| Crystal | Space group | System | Theory | Remark | Result | experiment |
|---|---|---|---|---|---|---|
| Bi<sub>2</sub>Ra<sub>2</sub>Zn | Ibam, No. 72 | - | HSE06 | - | calculated least direct gap 0.78 eV | - |
| NaO<sub>2</sub>Tb | R-3m, No. 166 | - | HSE06 | 4f levels left out | calculated least direct gap 5.96 eV | - |
| Cs<sub>2</sub>Nb<sub>3</sub>Tc<sub>3</sub>Te<sub>6</sub> | P-6, No. 174 | - | HSE06 | - | calculated least direct gap 1.06 eV; calculated band gap with spin-orbit coupling 0.97 eV | - |
| vanadium(II) chloride | Pmma, No. 51 | - | r²SCAN+U | - | calculated least direct gap 2.32 eV | - |
| bismuth tellurochloride | P6<sub>3</sub>mc, No. 186 | - | HSE06 | - | calculated least direct gap 1.87 eV | band gap = 0.77 eV (an absorption edge that doping may raise slightly, at 5 K, by infrared transmission, on thin flakes) |
| Na<sub>5</sub>Se<sub>4</sub>Tl | I222, No. 23 | - | HSE06 | - | calculated least direct gap 2.12 eV; density 3.65 g/cm³; energy above competing phases 3 meV/atom | - |
| INaO<sub>6</sub>Ra<sub>2</sub> | Fm-3m, No. 225 | - | HSE06 | - | calculated least direct gap 4.32 eV; density 7.57 g/cm³ | - |
| Li<sub>7</sub>MoO<sub>24</sub>Tc<sub>5</sub> | Pmn2<sub>1</sub>, No. 31 | - | HSE06 | - | calculated least direct gap 3.67 eV | - |
| Cs<sub>2</sub>PdSb<sub>2</sub> | Cmcm, No. 63 | - | HSEsol | - | calculated least direct gap 1.52 eV; density 4.98 g/cm³; energy above competing phases 15 meV/atom | - |
| potassium metasilicate | Cmcm, No. 63 | - | HSE06 | - | calculated least direct gap 5.68 eV | - |
| Mg<sub>2</sub>O<sub>4</sub>Tc | Imma, No. 74 | - | HSE06 | - | calculated least direct gap 3.11 eV; density 4.54 g/cm³ | - |
| AlCsO<sub>4</sub>Si | C2/m, No. 12 | - | r²SCAN+rVV10 | - | calculated least direct gap 5.32 eV | - |
| Mg<sub>2</sub>S<sub>4</sub>Sn | Pnma, No. 62 | - | HSEsol | - | calculated least direct gap 3.28 eV; calculated band gap with spin-orbit coupling 3.26 eV; density 3.29 g/cm³; energy above competing phases 13 meV/atom | band gap = 2.05 eV (orthorhombic, approximate), density = 3.237 g/cm³ (orthorhombic, single crystal, calculated from X-ray cell) |
| cubic RbCdCl3 | Pm-3m | - | r2SCAN | - | calculated least direct gap 3.21 eV | - |
| AgCl<sub>3</sub>Na | Cc, No. 9 | - | HSEsol | - | calculated least direct gap 1.06 eV; density 3.28 g/cm³ | - |
| CaGa<sub>6</sub>N<sub>6</sub> | P-3m1, No. 164 | - | r²SCANh | - | calculated least direct gap 1.36 eV; density 5.74 g/cm³ | - |
| CsRb2OCl | I4/mcm | - | PBEsol | - | calculated least direct gap 0.59 eV | - |
| Al<sub>2</sub>HfS<sub>4</sub> | P3m1, No. 156 | - | HSE06 | - | calculated least direct gap 2.15 eV | - |
| FeO<sub>8</sub>Ti<sub>3</sub> | Cmmm, No. 65 | - | r²SCAN+U | - | calculated least direct gap 0.57 eV | - |
| cubic perovskite cesium tin chloride | - | - | HSE06 | - | calculated least direct gap 1.30 eV; calculated band gap with spin-orbit coupling 0.94 eV | band gap = 2.83 eV (cubic perovskite, powder, 300 K, UV-visible diffuse reflectance) |
| TlOCl | R-3m | - | optB86b-vdW | - | calculated least direct gap 0.81 eV | - |
| CrKTe<sub>2</sub> | P-3m1, No. 164 | - | PBE | - | calculated least direct gap 1.01 eV | - |
| Ag<sub>2</sub>F<sub>7</sub>Rb | C2/c, No. 15 | no spin | r2SCAN | - | calculated least direct gap 1.46 eV | - |
| MnNaO<sub>4</sub>Sb | Imma, No. 74 | - | r²SCAN+U | - | calculated least direct gap 1.41 eV | - |